Calculated properties

## fluorite-type PbO₂
hybrid DFT (HSE06) results
formation energy: -0.6 eV per atom
experiment: PbO2 (PbO2-I, P42/mnm): formation enthalpy = -274.5 kJ/mol (powder, 298 K, reaction calorimetry)

## Rb2BrCl5 (P21/m)
DFT (r2SCAN) results
mean atomic volume: 31 Å³/atom

## AgGeSbS₃ (P2₁/c)
DFT (r2SCAN) results
magnetization M: 0.0 μB per atom

## lithium gallium aluminum oxide (LiGaAl₂O₅) (Ima2)
DFT (r2SCAN) results
shear modulus G: 59 GPa
Young's modulus: 153 GPa

## barium aluminum tin telluride (Ba₂Al₆SnTe₁₂) (P4/n)
DFT (r2SCAN) results
mean atomic volume: 35 Å³/atom

## BF₁₃SeOC₂ (100) (P1)
r²SCAN+D4 results
surface energy: 0.1 J/m^2

## SrC₆F (P6₃/mmc)
DFT (r2SCAN) results
phonon-limited resistivity at 300 K along the most conductive direction (r2SCAN): 5.92 μΩ·cm
ρ_max/ρ_min over crystal directions in r2SCAN: 14.67
Ziman resistivity ρe-ph at T = 77 K (r²SCAN): 1.02 μΩ·cm
τ_Drude (300 K, r2SCAN): 24.0 fs
line resistivity at 8 nm linewidth and 300 K (square cross-section, r2SCAN): 13.8 μΩ·cm

## SbAsTe₃ (Pnma)
Boltzmann equation in r²SCAN+rVV10 results
proportion of κL due to wave-like phonon tunnelling at 300 K (Boltzmann equation, r2SCAN): 18.23 %
average frequency-normalised phonon linewidth at 300 K (Boltzmann transport, r2SCAN): 4.06 %
mean κ_lat at T = 300 K obtained by solving the phonon Boltzmann equation with r2SCAN force constants: 0.82 W/(m·K)

## Au₂Zn₂CuAgSi₂Te₈ (P1)
DFT (r2SCAN) results
magnetization M: 0.0 μB per atom

## copper indium molybdenum oxide (Cu₂InMoO₄) (R3̄m), temperature: 300
Boltzmann equation in r²SCAN+U results
remark: without scattering by spins
average lattice thermal conductivity at 300 K (r2SCAN+U): 25.0 W/(m·K)
κ_lat along the lowest-conductivity axis (T = 300 K, BTE, r²SCAN+U): 22.63 W/(m·K)
r2SCAN+U Boltzmann-transport phonon thermal conductivity anisotropy factor (highest/lowest direction) at T = 300 K: 1.32

## Ti3Bi (Pm-3n)
DFT (r2SCAN) results
shear modulus G: 55 GPa
Young's modulus: 141 GPa

## magnesium titanium vanadium nitride (Mg₃TiVN₅) (P2₁)
r²SCAN with the gap of HSE06, with independent particles results
imaginary part of the film's refractive index at 248 nm: 1.28
film n at 248 nm: 3.03

## lithium yttrium scandium carbide (Li₂YScC₂) (R3m)
hybrid DFT (HSE06) results
computed minimum direct band gap: 1.56 eV

## titanium beryllium boride (TiBeB) (Imma)
DFT (r2SCAN) results
magnetization M: 0.0 μB per atom

## calcium uranium oxide (Ca₂UO₅) (P2₁/c)
DFT (PBEsol) results
incompressibility: 97 GPa

## HgCuAgGeTe₄ (I4̄)
r²SCAN+rVV10 results
visible light transmission (VLT) at 10 nm film thickness: 49 %
plasmonic figure of merit −ε′/ε″ at 633 nm: 0.00
reflectance at 633 nm: 30 %
reflectance difference between polarizations at 633 nm: 2 points
color coordinate difference a* − b*: 3.0

## ZnBi₅PbLi₅Cl₂₄ (I4̄)
r²SCAN+rVV10 results
formation energy: -1.5 eV per atom

## copper vanadium sulfide (Cu₃VS₄) (P4̄3m), temperature: 300, grain: 50
Boltzmann equation in PET-MAD, on a structure that the potential relaxed and DFT didn't results
wave-like tunneling fraction of κL at 300 K from the Boltzmann transport equation with a machine learning potential: 1.32 %
τ_4ph⁻¹/τ_tot⁻¹ for heat-carrying phonons at T = 300 K (machine-learned potential, Boltzmann equation): 15.5 %
thermal-conductivity-weighted median phonon mean free path at 300 K from the BTE with a machine-learning interatomic potential: 123.3 nm
phonon thermal conductivity along a at 300 K from the BTE with MLIP force constants: 8.15 W/(m·K)
κph,b (300 K, MLIP + BTE): 8.15 W/(m·K)
phonon thermal conductivity along the c axis at 300 K from the BTE with an ML potential: 8.15 W/(m·K)

## Bi2ZnO4 (P42/mbc)
r²SCANh results
high-frequency dielectric constant: 4.72
lowest optical phonon frequency at Γ: -32 cm-1
highest zone-centre vibrational frequency including the LO shift: 715 cm-1

## Sc₂CsSbO₆ (R3̄)
DFT (r2SCAN) results
incompressibility: 54 GPa

## PdPt₂Al₆ intermetallic (P3̄m1)
DFT (r2SCAN) results
reflectance difference between polarizations at 532 nm: 0 points

## ZnBe3Se4 (Pmn21)
DD-r²SCANH with spin-orbit coupling results
DD-r²SCANH direct–fundamental gap difference Eg,dir − Eg: 0.14 eV

## Li2MgSe2 (P3m1)
r²SCAN+rVV10 results
calculated density: 3.23 g/cm3
formation energy with respect to competing phases: 45 meV/atom
cohesive energy per atom: 3.49 eV per atom

## lithium gallium silicide (LiGa₆Si) (R3̄m), temperature: 300
Boltzmann equation in r²SCAN+rVV10 results
mean κ_lat at T = 300 K obtained by solving the phonon Boltzmann equation with r2SCAN force constants: 3.23 W/(m·K)
lattice thermal conductivity along the least conductive direction at 300 K (BTE, r2SCAN): 3.08 W/(m·K)
κph anisotropy ratio (max/min, 300 K, r2SCAN-BTE): 1.14
average frequency-normalised phonon linewidth at 300 K (Boltzmann transport, r2SCAN): 3.87 %
proportion of κL due to wave-like phonon tunnelling at 300 K (Boltzmann equation, r2SCAN): 7.25 %

## TaOF₃ (Immm)
r²SCAN+rVV10 results
magnetization M: 0.0 μB per atom

## hafnium zirconium tantalum oxide (HfZrTa₂O₉) (Pm)
hybrid DFT (HSE06) results
formation energy: -3.2 eV per atom

## LaBa₂As₂I (P3̄m1)
hybrid DFT (HSE06) results
computed minimum direct band gap: 1.40 eV
calculated density: 5.14 g/cm3
formation energy with respect to competing phases: 36 meV/atom

## Ag3Ge5As6 (I-43m)
hybrid DFT (HSE06) results
computed band gap: 0.9 eV

## magnesium nickel oxide (MgNiO₂) (P4/mmm), temperature: 300
Boltzmann equation in PET-OMat, on a structure that the potential relaxed and DFT didn't results
wave-like tunneling fraction of κL at 300 K from the Boltzmann transport equation with a machine learning potential: 2.00 %
τ_4ph⁻¹/τ_tot⁻¹ for heat-carrying phonons at T = 300 K (machine-learned potential, Boltzmann equation): 5.0 %
thermal-conductivity-weighted median phonon mean free path at 300 K from the BTE with a machine-learning interatomic potential: 145.5 nm
phonon thermal conductivity along a at 300 K from the BTE with MLIP force constants: 23.90 W/(m·K)
κph,b (300 K, MLIP + BTE): 23.90 W/(m·K)
phonon thermal conductivity along the c axis at 300 K from the BTE with an ML potential: 22.43 W/(m·K)

## calcium germanide (CaGe₂) (I4₁/amd), (112) facet
DFT (PBEsol) results
work function φ: 3.9 eV

## lithium gallium fluoride (LiGa₂F₆) (P4₂/mnm)
DFT (r2SCAN) results
rms group velocity of electrons at the Fermi energy: 5.28 10⁵ m/s
Drude plasma frequency for E ∥ a: 3.18 eV
Drude plasma frequency for E ∥ b: 3.18 eV
ωp (E ∥ c): 2.42 eV

## Si2C (P43212)
r²SCANh, of the electrons alone, at long wavelengths results
birefringence Δn: 0.049
optical index n: 3.600